Simulation summary

Task: estimate the DFT-LDA result for trigonal TaRuN$_{2}$ [P3m1, trigonal].
Answer: V/N 12.1 Å^3/atom

Task: estimate the DFT (PBEsol) result for monoclinic ordered Sn$_{0.125}$Ge$_{0.125}$Si$_{0.75}$ [Pm, monoclinic] (-0.75% uniaxial strain parallel to [010]).
Answer: V/N 21.8 Å^3/atom

Q: What does DFT (PBEsol) give for tetragonal ordered HgS$_{0.8}$Te$_{0.2}$ [I-4m2, tetragonal] (ε$_{biax}$ = +1% in the (100) plane)?
A: The V/N is 27.4 Å^3/atom.

Task: estimate the LAK result for WMo2Al [Ama2] (+2.4% uniaxial strain along [001]).
Answer: V/N 15.9 Å^3/atom

Q: What does DFT (PBE) give for Al5GaP6 [P31m] (-1.6% biaxial strain in the (0001) plane)?
A: The V/N is 20.4 Å^3/atom.

Task: estimate the r2SCAN+rVV10 result for rhombohedral PbCdSSe [R3m, rhombohedral] (ε$_{biax}$ = +1.5% in the (0001) plane).
Answer: V/N 24.9 Å^3/atom

Task: estimate the SevenNet-0 (machine-learned potential) result for β-Nb$_{2}$N [P-31m, trigonal].
Answer: V/N 13.8 Å^3/atom

Task: estimate the DFT (PBE) result for Ti5NbC3N3 [P3m1].
Answer: V/N 10.1 Å^3/atom

Q: What does DFT (r2SCAN) give for orthorhombic YScGaN$_{3}$ [Imm2, orthorhombic]?
A: The V/N is 12.0 Å^3/atom.

Q: What does PET-OMAD-S (machine-learned potential) give for Ga2Al2PAs3 [P-4m2] (+0.5% biaxial strain in the (001) plane)?
A: The V/N is 22.3 Å^3/atom.

Task: estimate the rev-vdW-DF2 result for TiW2NbSi4 [Pmm2].
Answer: V/N 15.1 Å^3/atom

Task: estimate the DFT (PBEsol) result for SrCaRu2O6 [Amm2].
Answer: V/N 11.4 Å^3/atom

Task: estimate the DFT (r2SCAN) result for GaAlP2 [R3m] (at 3 GPa).
Answer: V/N 20.0 Å^3/atom

Task: estimate the DFT (PBE) result for VWO5 [I4mm] (at 6 GPa).
Answer: V/N 16.2 Å^3/atom

Task: estimate the DFT (r2SCAN) result for tetragonal CsRbAg$_{2}$F$_{6}$ [I422, tetragonal].
Answer: V/N 17.0 Å^3/atom

Q: What does DFT (PBE) give for cubic antiperovskite Na$_{3}$OCl (ε$_{biax}$ = +1% in the (001) plane)?
A: The V/N is 19.3 Å^3/atom.
Experiment gives unstrained Na3OCl (Pm-3m) a volume of 18.18 Å³/atom (diffraction).

Q: What does DFT (PBEsol) give for tetragonal Al$_{2}$NP [P-4m2, tetragonal]?
A: The V/N is 14.8 Å^3/atom.

Q: What does GFN1-xTB (tight binding) give for Ti6CN5 [P2/m] (-1.5% uniaxial strain along [010])?
A: The V/N is 9.3 Å^3/atom.

Task: estimate the PBE+U result for rhombohedral La$_{2}$NiGeO$_{6}$ [R-3, rhombohedral].
Answer: V/N 12.1 Å^3/atom

Task: estimate the PBEsol+D3 result for hexagonal AlN [P6$_{3}$/mmc, hexagonal] (+0.75% uniaxial strain parallel to [11-20]).
Answer: V/N 8.5 Å^3/atom
As measured, unstrained AlN (P63mc) has a volume of 10.43 Å³/atom (diffraction).

Task: estimate the DFT (PBEsol) result for tetragonal TaO$_{2}$F [P4$_{2}$/mmc, tetragonal].
Answer: V/N 15.0 Å^3/atom

Q: What does MACE-MPA-0 (machine-learned potential) give for cubic ZnNi$_{2}$O$_{4}$ [Fd-3m, cubic] (ε$_{biax}$ = +3.6% in the (111) plane)?
A: The V/N is 10.7 Å^3/atom.

Task: estimate the DFT (PBEsol) result for Hf₂SrBaO₆ [Fm3̄m, cubic] (under biaxial strain of +0.8% in the (110) plane).
Answer: V/N 14.2 Å^3/atom

Task: estimate the PET-OMat-S (machine-learned potential) result for monoclinic Al$_{2}$TaSbO$_{8}$ [Cm, monoclinic].
Answer: V/N 12.1 Å^3/atom

Task: estimate the DFT (PBEsol) result for ferroelectric LiNbO$_{3}$ [R3c, rhombohedral] (-1% uniaxial strain parallel to [11-20]).
Answer: V/N 10.5 Å^3/atom
In experiments on unstrained LiNbO3 (R3c), the volume is 10.55 Å³/atom (diffraction).

Task: estimate the DFT (PBEsol) result for tetrataenite (NiFe).
Answer: V/N 10.7 Å^3/atom
In experiments on NiFe (P4/mmm), the volume is 11.49 Å³/atom (diffraction).

Q: What does DFT (PBEsol) give for rhombohedral InBPSb [R3m, rhombohedral] (under 3 GPa)?
A: The V/N is 20.8 Å^3/atom.

Q: What does r2SCAN+D4 give for tetragonal CuS [P4$_{2}$/mmc, tetragonal]?
A: The V/N is 17.6 Å^3/atom.
In the lab, CuS (P63/mmc) shows a volume of 17.01 Å³/atom (diffraction).

Task: estimate the r2SCAN+rVV10 result for rhombohedral GeSi$_{6}$C$_{7}$ [R3m, rhombohedral].
Answer: V/N 10.5 Å^3/atom

Task: estimate the DFT (PBEsol) result for hexagonal TaMoCo$_{6}$ [P-6m2, hexagonal].
Answer: V/N 11.3 Å^3/atom

Q: What does DFT (PBE) give for HfTiO4 [I-4m2]?
A: The V/N is 12.8 Å^3/atom.

Q: What does DFT (PBE) give for monoclinic SnSi$_{5}$Ge$_{6}$ [Cm, monoclinic] (-1.2% uniaxial strain parallel to [100])?
A: The V/N is 23.0 Å^3/atom.